DFT-PBEsol gives trigonal InAlN<sub>2</sub> [P3m1] an elastic stiffness coefficient c<sub>33</sub> of 333.1 GPa and an elastic stiffness coefficient c<sub>44</sub> of 62.37 GPa.

Experimentally, NbN (Fm-3m) has a Poisson's ratio of 0.26 (sound velocity) and a Debye temperature of 363 K (calorimetric, heat capacity). Experimentally, NbN (hexagonal epsilon-NbN, P63/mmc) has a longitudinal speed of sound of 8.77 km/s (ceramic, 300 K, ultrasonic interferometry) and a transverse speed of sound of 4.91 km/s (ceramic, 300 K, ultrasonic interferometry). DFT (r2SCAN) predicts that rocksalt NbN has a Poisson's ratio (Hill) of 0.340, a longitudinal wave speed c<sub>L</sub> in a polycrystal of 7.671 km/s, a transverse elastic wave velocity in the polycrystal of 3.776 km/s and an elastic Debye temperature θ<sub>D</sub> of 567.4 K.

DFT-PBEsol predicts that trigonal GeTiO<sub>4</sub> [P312] (-1% biaxial strain in the (0001) plane) has an E(ε) − E(0) of 0.605 meV per atom and an avg. in-plane stress (+ = tension) of -0.208 GPa.

r2SCAN+SOC predicts that vacancy-ordered double perovskite Cs<sub>2</sub>SnCl<sub>6</sub> [Fm-3m] has a lowest zone-center optical phonon frequency (negative if imaginary) of 49.37 cm⁻¹.

SevenNet-l3i5 (machine-learned potential) predicts that tetragonal La<sub>4</sub>FeRu<sub>3</sub>Si<sub>4</sub> [I-42m] has a cell volume per atom of 21.2 A^3/atom.

DFT-PBE gives tetragonal SnSiGe<sub>2</sub> [P-4m2] an elastic stiffness coefficient c<sub>44</sub> of 46.89 GPa, a Poisson's ratio (Hill) of 0.226, a Vickers hardness (empirical model) of 5.781 GPa, a longitudinal wave speed c<sub>L</sub> in a polycrystal of 4.785 km/s, a transverse elastic wave velocity in the polycrystal of 2.846 km/s and an elastic Debye temperature θ<sub>D</sub> of 318.1 K.

DFT-PBE predicts that a two-dimensional (2D) nanosheet of MoW<sub>3</sub>S<sub>2</sub>Se<sub>6</sub> (+1% biaxial strain in its plane) has an electron effective mass m* of 0.40 m_0.

DFT-PBEsol gives tetragonal BaHfO<sub>2</sub>S [P4/mmm] an electron effective mass m* of 0.38 m_0.